Calculated properties

We ran MS1 on IrGa (P63/mmc) and found that its calculated band gap is 0.0 eV. We ran DFT-LDA on InGaZnO4 (Imma) and found that its volume is 11 Å³ per atom. We ran HSE06 hybrid DFT on MgSc2Pd3 (P4/mmm) (remark: without LO-TO splitting) and found that its highest zone-center phonon frequency is 276 cm⁻¹. When MgGa2PbN4 (I-42m) is calculated with LC-ωPBE, the calculated band gap is 6.5 eV. When FePd5 (P-62m) is calculated with SevenNet-l3i5 (machine-learned potential), the bulk modulus is 169 GPa. We ran HSE06 hybrid DFT on IrRuPt2O8 (Immm) (remark: doubtful) and found that its formation energy is -0.7 eV per atom. We ran rVV10 on NbO2 (R3m) and found that its calculated band gap is 0.0 eV. When NbO2 (I41/a) is measured, the band gap is 0.88 eV. When Al3GaTe4 (Pm-3m) is calculated with DFT-LDA, the formation energy is -0.3 eV per atom. We ran N12-SX on In3Al2N2P3 (R3m) (+2.4% uniaxial deformation along [1-100], cell otherwise fixed) and found that its calculated band gap is 0.0 eV. We ran r2SCAN+D3(BJ)-ATM on LiNbO2 (P63/mmc) (-3% uniaxial strain along [11-20]) and found that its volume is 9 Å³ per atom. When unstrained LiNbO2 (P63/mmc) is measured, the volume is 9.66 Å³/atom (diffraction). We ran PET-OMat-S (machine-learned potential) on Nb10SnPb (C2/m) and found that its shear modulus (Hill average) is 55.58 GPa, its Young's modulus (Hill average) is 149.0 GPa, its highest zone-centre vibration of the computed cell is 234.7 cm⁻¹, its energy of mixing from Nb5Sn and Nb5Pb in the Cmmm structure is 1.029 meV/atom, its Poisson's ratio (Hill average) is 0.340 and its longitudinal speed of sound in a polycrystal is 5.008 km/s. When Zr3Mo (Cmmm) (on the lattice of Ta3Mo) is calculated with r2SCAN meta-GGA, the mean distance to the nearest neighbour is 2.791 Å and the mean distance from the Zr site to its first shell of neighbours is 2.983 Å. When KBC (P-6m2) is calculated with DFT (PBEsol) (remark: without LO-TO splitting), the highest zone-center phonon frequency is 968 cm⁻¹. We ran PET-OMat-S (machine-learned potential) on Zr2HgN (Cmcm) and found that its bulk modulus is 132 GPa. When Cs2Au2Zn2TeSe3 (Cm) is calculated with r2SCAN meta-GGA, the hole mass (harmonic mean over directions) is 0.691 m_e, the highest zone-centre vibration of the computed cell is 224.0 cm⁻¹ and the energy of mixing from CsAuZnSe2 and CsAuZnTe2 in the Cmme structure is 4.611 meV/atom. We ran HSE06 hybrid DFT on wolframite NiWO4 (under biaxial strain of +3% in the (100) plane, other dimensions fixed) (remark: not the ground state) and found that its calculated band gap is 3.7 eV. When unstrained NiWO4 (wolframite, P2/c) is measured, the band gap is 2.97 eV. When BaPb3O4 (I4mm) is calculated with r2SCAN meta-GGA, the static dielectric constant is 16. We ran DFT (PBEsol) on K2SeSO5 (P1) and found that its calculated smallest direct gap is 3.744 eV. We ran r2SCAN meta-GGA on Sr2TiO4 (Pbam) and found that its formation energy is -3.2 eV per atom. In the lab, Sr2TiO4 (I4/mmm) shows a formation enthalpy of -2288 kJ/mol (298 K, Kubaschewski's thermochemical tables). When MgYSn2 (P4/mmm) (+2.25% [001]/[110] shear strain) is calculated with HISS, the calculated band gap is 0.0 eV. When Ti3VSi4 (Pmmm) is calculated with DFT (PBEsol) (remark: without LO-TO splitting), the highest zone-center phonon frequency is 410 cm⁻¹. We ran PET-OMAD-S (machine-learned potential) on CdZn3O4 (P-43m) (remark: without LO-TO splitting) and found that its highest zone-center phonon frequency is 508 cm⁻¹. When Co2SiGe2 (P-3m1) is calculated with HISS (remark: without LO-TO splitting), the highest zone-center phonon frequency is 329 cm⁻¹. When Ta8Al (I4/mmm) ((001)-plane biaxial strain: -1%) is calculated with r2SCAN meta-GGA, the density of states within about 0.2 eV of the Fermi level is 0.925 states/eV per atom, the energy relative to the unstrained cell is 2.301 meV/atom and the mean in-plane stress, positive in tension is -2.216 GPa. When ε-TiO ((0001)-plane biaxial strain: +4.5%) is calculated with HSE06 hybrid DFT, the calculated band gap is 0.0 eV. We ran HSE06 hybrid DFT on W2SiGe3 (C2) (remark: doubtful: it includes the strain energy of another functional's geometry) and found that its formation energy is 0.1 eV per atom. We ran DFT (PBEsol) on RbIrSe2 (P-3m1) (remark: doubtful) and found that its mean electronic relative permittivity is 10.35, its mean lattice thermal conductivity at 300 K is 8.745 W/(m K), its lattice thermal conductivity across the c axis at 300 K is 11.93 W/(m K), its lattice thermal conductivity along the c axis at 300 K is 2.375 W/(m K), its mean lattice thermal conductivity at 300 K with a single isotope of each element is 9.041 W/(m K) and its long-wavelength refractive index (mean over directions) is 3.217. When α-TiPt ((001)-plane biaxial strain: +2%) is calculated with DFT (PBEsol) (remark: without LO-TO splitting), the highest zone-center phonon frequency is 237 cm⁻¹. We ran r2SCAN meta-GGA on Zn2HgSTe2 (Imm2) and found that its formation energy is -0.5 eV per atom. We ran EAM (force field) on PdAu3 (I4/mmm) (remark: without LO-TO splitting) and found that its highest zone-center phonon frequency is 146 cm⁻¹. We ran DFT-LDA on Ir2P2TeS (P21) and found that its mean electron effective mass is 0.56 electron masses. We ran DFT-LDA on Mg4SnC2Sb (P-6m2) and found that its volume is 17 Å³ per atom.